Q: What does HSE give for a sheet of PdSeO3 (C2/m) (1 layer)?
A: The ionization potential (IP) is 5.9 eV.

Q: What does HSE06+D3(BJ) give for a neutral selenium monovacancy in Sb2 Se1 Te2 (P2₁/m) (simulation box of 40 atoms)?
A: The calculated largest Eg near the Fermi energy is 0.496 eV and the calculated energy separation between the highest filled and lowest empty states is 0.496 eV.
In the lab, undoped Sb2 Se1 Te2 (alloy, R-3m) shows a band gap of 0.24 eV (300 K, infrared transmission).

Q: What does r²SCAN give for Cd5 Hg1 S3 Se3 (Cm)?
A: The average distance d_avg from Se to the 4 nearest atoms is 2.651 Å.

Task: estimate the PBEsol+SOC result for Ba3 Ca1 Fe2 O9 (P-3m1).
Answer: maximum site-projected spin moment 2.215 Bohr magnetons and largest orbital moment magnitude on any atom 0.002 Bohr magnetons

Q: What does PBEsol+DMFT give for Ba3CrO5 (I4/mcm)?
A: The largest lasting magnetic moment of any d shell in the paramagnetic regime is 1.845 Bohr magnetons and the highest instantaneous on-site magnetic moment of the d electrons is 2.216 Bohr magnetons.

Q: What does LDA give for Al7 Co3 Cu4 (P4/mmm) (remark: doubtful: it includes the strain energy of another functional's geometry)?
A: The formation enthalpy is -0.4 eV per atom.

Task: estimate the r²SCAN result for a (100)-oriented surface of Rh2 Zr1 (Pnma) (8.3-Å-thick slab) (remark: doubtful: it includes the strain energy of another functional's geometry).
Answer: specific surface energy 2.1 J m-2

Q: What does r²SCAN give for antimony on the selenium site (next to 6 Pb) in Pb3 S3 Se2 Sn2 (Cm) (sublattice concentration 1/6)?
A: The average nearest-neighbor distance at the 6-coordinate dopant site is 3.095 Å.